Computed values

DFT (PBEsol) predicts that Ga₃AsSb₂ in P3m1, trigonal has a D(E) averaged from about 0.2 eV below to about 0.2 eV above EF of 0.040 states/eV per atom, a Hill-averaged shear modulus GH of 32.95 GPa, a Young's modulus (Voigt–Reuss–Hill average) of 82.69 GPa, a single-crystal elastic constant C11 of 104.2 GPa, a single-crystal elastic constant C12 of 34.53 GPa and a single-crystal elastic constant C13 of 28.46 GPa. PBEsol+SOC predicts that MnNi₅ in Cmmm, orthorhombic has a D(E) averaged from about 0.2 eV below to about 0.2 eV above EF of 1.182 states/eV per atom, a largest atomic spin magnetic moment of 3.191 μ_B and a maximum on-site orbital magnetic moment (absolute value) of 0.039 μ_B. MS2 predicts that NbCu₄ in I4/m, tetragonal has a D(E) averaged from about 0.2 eV below to about 0.2 eV above EF of 0.631 states/eV per atom. optPBE-vdW predicts that Ge₃Se in Cmcm, orthorhombic has a D(E) averaged from about 0.2 eV below to about 0.2 eV above EF of 0.494 states/eV per atom. r2SCAN meta-GGA predicts that L21 ZrPd₂Al (+3% biaxial strain in the (001) plane, other dimensions held) has a D(E) averaged from about 0.2 eV below to about 0.2 eV above EF of 0.669 states/eV per atom, a mean Fermi speed of 4.117 10⁵ m/s, an elastic strain energy of 28.71 meV atom⁻¹ and a half-trace of the in-plane stress tensor (compression negative) of 8.676 GPa. LAK predicts that SrMg₂Sn₂ in I4/mmm, tetragonal (+1.2% uniaxial strain along [110]) has a D(E) averaged from about 0.2 eV below to about 0.2 eV above EF of 0.292 states/eV per atom, an elastic strain energy of 0.483 meV atom⁻¹ and a σ_uniaxial (tensile > 0) of 0.491 GPa. BLYP predicts that CaYNi2 in P4/mmm (on the lattice of CaYPt2) has a D(E) averaged from about 0.2 eV below to about 0.2 eV above EF of 0.611 states/eV per atom and a mean Fermi speed of 4.321 10⁵ m/s. r2SCAN+rVV10 gives TaNbPt in Fmmm, orthorhombic (on the lattice of TaNbCo) a D(E) averaged from about 0.2 eV below to about 0.2 eV above EF of 0.783 states/eV per atom. r2SCAN meta-GGA predicts that NbMo4Pt2Cu in P-4m2 has a D(E) averaged from about 0.2 eV below to about 0.2 eV above EF of 0.721 states/eV per atom. r2SCAN meta-GGA predicts that Ti₄C₂PS in P6̄m2, hexagonal has a D(E) averaged from about 0.2 eV below to about 0.2 eV above EF of 0.416 states/eV per atom. rev-vdW-DF2 gives Hf₂SSe₂Te in P3m1, trigonal (+1.5% uniaxial strain along [11-20]) a D(E) averaged from about 0.2 eV below to about 0.2 eV above EF of 0.211 states/eV per atom, an elastic strain energy of 1.678 meV atom⁻¹ and a σ_uniaxial (tensile > 0) of 1.430 GPa. r2SCAN meta-GGA predicts that CaCuO2 in P4/mmm (-2% uniaxial strain along [100]) has a D(E) averaged from about 0.2 eV below to about 0.2 eV above EF of 0.170 states/eV per atom, a mean Fermi speed of 6.877 10⁵ m/s, an elastic strain energy of 3.903 meV atom⁻¹ and a σ_uniaxial (tensile > 0) of -5.493 GPa. revTPSS gives BaSi₂ in P6/mmm, hexagonal a D(E) averaged from about 0.2 eV below to about 0.2 eV above EF of 0.570 states/eV per atom and a mean Fermi speed of 5.669 10⁵ m/s. r2SCAN meta-GGA predicts that C40 VSi₂ (+2.4% uniaxial strain along [11-20], other dimensions held) has a D(E) averaged from about 0.2 eV below to about 0.2 eV above EF of 0.532 states/eV per atom, an elastic strain energy of 8.448 meV atom⁻¹ and a σ_uniaxial (tensile > 0) of 8.785 GPa. optB86b-vdW predicts that MnNiSi4 in P4/mmm has a D(E) averaged from about 0.2 eV below to about 0.2 eV above EF of 0.519 states/eV per atom. WC predicts that AlCoRuNi in Pmmm, orthorhombic has a D(E) averaged from about 0.2 eV below to about 0.2 eV above EF of 1.060 states/eV per atom, a mean Fermi speed of 2.221 10⁵ m/s, a spin polarization near the Fermi level of -50.44 % and a largest atomic spin magnetic moment of 1.704 μ_B. OFR2 predicts that SnPbSi in Imm2 (on the lattice of SnGeSi) has a D(E) averaged from about 0.2 eV below to about 0.2 eV above EF of 0.162 states/eV per atom. SCAN predicts that ZrPtGe in P6̄m2, hexagonal has a D(E) averaged from about 0.2 eV below to about 0.2 eV above EF of 0.367 states/eV per atom and a mean Fermi speed of 5.582 10⁵ m/s. r2SCAN meta-GGA predicts that Au₅Tl in Cmmm, orthorhombic has a D(E) averaged from about 0.2 eV below to about 0.2 eV above EF of 0.285 states/eV per atom. DFT-LDA predicts that Ni₂RhAl in P4/mmm, tetragonal has a D(E) averaged from about 0.2 eV below to about 0.2 eV above EF of 1.199 states/eV per atom, a mean Fermi speed of 2.693 10⁵ m/s and a largest atomic spin magnetic moment of 0.000 μ_B. vdW-DF-C09 predicts that TiIrRhCu in Pmmm, orthorhombic has a D(E) averaged from about 0.2 eV below to about 0.2 eV above EF of 0.866 states/eV per atom and a mean Fermi speed of 2.878 10⁵ m/s. HSE06 hybrid DFT predicts that TaVW₂ in P2/m, monoclinic has a D(E) averaged from about 0.2 eV below to about 0.2 eV above EF of 0.689 states/eV per atom and a mean Fermi speed of 5.681 10⁵ m/s. r2SCAN-L gives NbPd4 in I4/m (-0.5% biaxial strain in the (001) plane) a D(E) averaged from about 0.2 eV below to about 0.2 eV above EF of 0.771 states/eV per atom, an elastic strain energy of 0.444 meV atom⁻¹ and a half-trace of the in-plane stress tensor (compression negative) of -0.883 GPa. r2SCAN+rVV10 predicts that MgPd3Ni2 in P-3m1 has a D(E) averaged from about 0.2 eV below to about 0.2 eV above EF of 0.742 states/eV per atom, a spin polarization near the Fermi level of -72.40 % and a largest atomic spin magnetic moment of 0.987 μ_B. HSE06 hybrid DFT gives LaRu₂GeP in I4mm, tetragonal (on the lattice of SrRu2GeP) a D(E) averaged from about 0.2 eV below to about 0.2 eV above EF of 0.350 states/eV per atom. HISS gives YZnSi in I4₁md, tetragonal (on the lattice of LaZnSi) a D(E) averaged from about 0.2 eV below to about 0.2 eV above EF of 0.335 states/eV per atom. AM05 predicts that NiGa₂Al₆ in P6̄2m, hexagonal has a D(E) averaged from about 0.2 eV below to about 0.2 eV above EF of 0.227 states/eV per atom. r2SCAN meta-GGA gives Ta3Al2 in P4/mbm a D(E) averaged from about 0.2 eV below to about 0.2 eV above EF of 0.281 states/eV per atom. r2SCAN+rVV10 predicts that rhombohedral LaFeO₃ in R3̄c, rhombohedral (-3% uniaxial strain along [0001], other dimensions held) has a D(E) averaged from about 0.2 eV below to about 0.2 eV above EF of 0.280 states/eV per atom, a spin polarization near the Fermi level of -24.65 %, a largest atomic spin magnetic moment of 3.821 μ_B, an elastic strain energy of 8.686 meV atom⁻¹ and a σ_uniaxial (tensile > 0) of -7.753 GPa. As measured, unstrained LaFeO3 (orthorhombic perovskite, Pnma) has an ordered moment of 4.6 μB (for Fe). r2SCAN+D3(BJ)-ATM gives HfZrInN in P3̄m1, trigonal a D(E) averaged from about 0.2 eV below to about 0.2 eV above EF of 0.363 states/eV per atom. LAK gives LuZrPSe in R3m a D(E) averaged from about 0.2 eV below to about 0.2 eV above EF of 0.274 states/eV per atom and a mean Fermi speed of 3.201 10⁵ m/s. r2SCAN meta-GGA gives CaLa₂Ru in P4/mmm, tetragonal a D(E) averaged from about 0.2 eV below to about 0.2 eV above EF of 0.976 states/eV per atom, a Drude plasma energy ħω_p averaged over directions of 2.898 eV, an ωp (basal plane) of 3.046 eV, an ωp ∥ c of 2.578 eV, a direction-averaged ρλ of 22.10 10⁻¹⁶ Ω m² and a bulk resistivity × MFP, basal plane of 19.54 10⁻¹⁶ Ω m².